crystal & symmetry & system & functional & remark & result & observed \\
\hline
Ga$_3$SbPAs & Pm & 2/2 superlattice & DFT (PBE) & - & formation enthalpy -0.27 eV atom⁻¹ & - \\
CdMg3Se2S2 & Cm & 1 + 1 superlattice & DFT (r2SCAN) & - & volume 25.0 Å3/atom & - \\
CsVI$_3$ & P6$_3$/mmc & - & DFT (r2SCAN) & - & ρ$_{calc}$ 4.619 g/cm3; average nearest-neighbour interatomic distance 3.116 Å; lattice parameter a 8.216 Å; c lattice constant 6.943 Å; average distance d$_{avg}$ from I to the 2 nearest atoms 2.868 Å & a = 8.124, c = 6.774 Å (BaNiO3 type, 293 K, neutron powder diffraction) \\
GeBrI & - & 2D form, bilayer, 180° twist, I on top of Br & hybrid DFT (HSE06) & doubtful & conduction band minimum below the vacuum level 4.24 eV & - \\
ordered NiCuAl$_{0.5}$In$_{0.5}$ & P3m1 & 1/1 superlattice & DFT (PBEsol) & - & volume 13.4 Å3/atom & - \\
Ba1 Mn1 O6 Sr1 W1 & F-43m & 1/1 superlattice & DFT (PBEsol) & - & formation enthalpy -2.52 eV atom⁻¹ & - \\
Ga$_3$SbAs$_2$ & P3m1 & - & DFT (PBE) & - & lattice parameter a 4.181 Å; c lattice constant 10.24 Å; ρ$_{calc}$ 5.149 g/cm3; average nearest-neighbour interatomic distance 2.518 Å; average distance d$_{avg}$ from Ga to the 4 nearest atoms 2.562 Å & - \\
Cd2AsBr & - & two-dimensional crystal, bilayer, 180° twist, Cd on top of Br & DFT (r2SCAN) & doubtful & workfunction 4.58 eV & - \\
GaSb & - & 2D form & DFT (LDA) & - & electronic density of states near the Fermi level (within about 0.2 eV) 0.401 states/eV per atom & - \\
InPN$_2$ & - & 2D form, double layer, 180° relative rotation, N facing a hollow of the other layer & PBE+D3 & doubtful & workfunction 4.14 eV & - \\
ordered SnSe$_{0.5}$S$_{1.5}$ & C2 & - & DFT (LDA) & - & electron effective mass 0.31 m0 & - \\
YNbN2Se & P-6m2 & - & DFT (r2SCAN) & doubtful & electronic density of states near the Fermi level (within about 0.4 eV) 0.086 states/eV per atom & - \\
CuAgPdSn & Pm & 1/1 superlattice & DFT (PBE) & - & electronic density of states near the Fermi level (within about 0.4 eV) 0.351 states/eV per atom & - \\
ordered Mg$_{0.5}$Cd$_{0.25}$Zn$_{0.25}$Se$_{0.5}$S$_{0.5}$ & Cm & 4/4 superlattice & MACE-MPA-0+D3(BJ) (machine-learned potential) & - & volume 19.0 Å3/atom & - \\
ZrNbHfCN2 & Pmmn & 2 + 2 superlattice & DFT (PBE) & - & average distance d$_{avg}$ from Zr to the 6 nearest atoms 2.286 Å & - \\
CdF$_2$ & - & 2D form, bilayer, parallel stacking, F above subsurface F & PBE+D3(BJ) & - & calculated energy gap 3.48 eV & - \\
InTe & - & 2D form, parallel-stacked bilayer, Te on top of Te & hybrid DFT (HSE06) & - & calculated direct band gap 1.895 eV & - \\
SnSe$_2$ & - & 2D form, bilayer, 0° twist, Se atop Sn & DFT (r2SCAN) & - & valence band maximum below the vacuum level 6.31 eV & - \\
YNbO$_4$ & I$\bar{4}$m2 & - & DFT (PBE) & - & reciprocal of the direction-averaged inverse hole effective mass 2.829 m0 & - \\
In$_2$NAs & P3m1 & - & DFT (PBEsol) & - & formation enthalpy 0.12 eV atom⁻¹ & - \\
Hf$_3$CN & R$\bar{3}$ & - & DFT (LDA) & - & formation enthalpy -1.26 eV atom⁻¹ & - \\
WTe2 & - & sheet, two layers, turned 180°, Te over a hollow & DFT (LDA) & - & valence band maximum below the vacuum level 4.96 eV & - \\
Hf$_2$Zr$_2$CN$_3$ & C2/m & 2/2 superlattice & PET-OMAD-S (machine-learned potential) & - & volume 11.8 Å3/atom & - \\
PbBi$_2$Te$_4$ & - & 2D form, bilayer, 0° twist, Te atop Bi & r²SCAN+rVV10 & - & valence band maximum below the vacuum level 5.31 eV & - \\
PtPdTe$_4$ & P2/m & - & PET-MAD-S 1.6 (machine-learned potential) & - & bulk modulus K 39 GPa & - \\
MoTe$_2$ & - & 2D form, untwisted bilayer, Te facing a hollow of the other layer & GLLB-SC & - & calculated direct band gap 1.513 eV & - \\
3C-Ag & - & - & DFT (PBEsol) & - & volume 16.6 Å3/atom & volume = 17.05 Å³/atom (293 K, diffraction) \\
InGaS2 & - & sheet & HSE06@PBE & - & calculated energy gap 2.80 eV & - \\
MoS$_2$ & - & 2D form, double layer, 180° relative rotation, S facing a hollow of the other layer & hybrid DFT (HSE06) & - & conduction band minimum below the vacuum level 4.05 eV & - \\
TiMoS$_4$ & P$\bar{6}$m2 & - & GFN1-xTB (tight binding) & doubtful: it relaxed to a cell whose proportions differ from the given one's by over 8% & volume 17.6 Å3/atom & - \\
SrSO3 & P21/m & - & DFT (PBEsol) & - & average distance d$_{avg}$ from S to the 3 nearest atoms 1.544 Å & - \\
HfTiN2 & C2/m & - & DFT (PBE) & - & lattice parameter a 10.32 Å; b-axis length 3.120 Å; c lattice constant 5.427 Å; ρ$_{calc}$ 9.815 g/cm3; average nearest-neighbour interatomic distance 2.159 Å; conventional-cell β 99.95 degrees & - \\